Computed values

## alpha-cesium perrhenate(001), 11.0 Å film
DFT-LDA results
ionization energy: 7.7 eV

## TaW2CN2 (Amm2), (010) surface, 8.8 Å film
GGA-PBE results
⟨d_NN⟩: 2.136 angstrom
film thickness measured between the outermost atomic centers: 7.094 angstrom
shortest interatomic contact: 2.043 angstrom

## KCNS (Pbcm), (010) surface, 9.9 Å film
GGA-PBEsol results
ionization energy: 6.0 eV

## indium bismuthide (P4/nmm)
GGA-PBEsol results
average volume per atom: 29 Å3/atom
experiment: volume 29.88 Å³/atom (diffraction)

## BN (P-6m2)
rev-vdW-DF2 results
average volume per atom: 9 Å3/atom
experiment: BN (F-43m): volume 5.91 Å³/atom (diffraction)

## TiCoNiSi6 (P3m1), neutral Co-on-Ni antisite defect, 36-atom cell
GGA-PBEsol results
mean outward NN displacement Δr around the defect: -0.025 angstrom
largest displacement of a host atom: 0.028 angstrom

## WMoSe3Te (P3m1), neutral W vacancy, 24-atom cell, from the pure elements
DFT-LDA results
remark: doubtful: it includes the strain energy of another functional's geometry
formation enthalpy: 4.8 eV

## Pb4GeSeTe4 (R3m)
GGA-PBE results
remark: doubtful: it includes the strain energy of another functional's geometry
formation energy: -0.3 eV/atom